Computed values

| compound | symmetry | measured | theory | compression modulus [GPa] |
|---|---|---|---|---|
| Al1 As2 In3 P2 | Pm, No. 6 | - | PBEsol | 65 |
| ilmenite-type CaSnO3 | - | CaSnO3 (Pnma): bulk modulus = 166 GPa (powder, ultrasonic interferometry) | SevenNet-0 (machine-learned potential) | 121 |
| zinc-blende InP | F-43m | bulk modulus = 71.1 GPa (zincblende, ultrasonic) | PBEsol+D3 | 70 |
| Au1 Cu1 Sn2 | P-3m1, No. 164 | - | PBEsol | 93 |
| Pd2 Pt3 | C2/m, No. 12 | - | MACE-MPA-0 (machine-learned potential) | 212 |
| Mo1 Si6 W2 | C222, No. 21 | - | SevenNet-l3i5 (machine-learned potential) | 209 |
| Al3 As3 In3 P2 Sb1 | P31m, No. 157 | - | PBE | 58 |
| As1 H2 O10 P1 Zn4 | P1, No. 1 | - | MACE-MPA-0 (machine-learned potential) | 55 |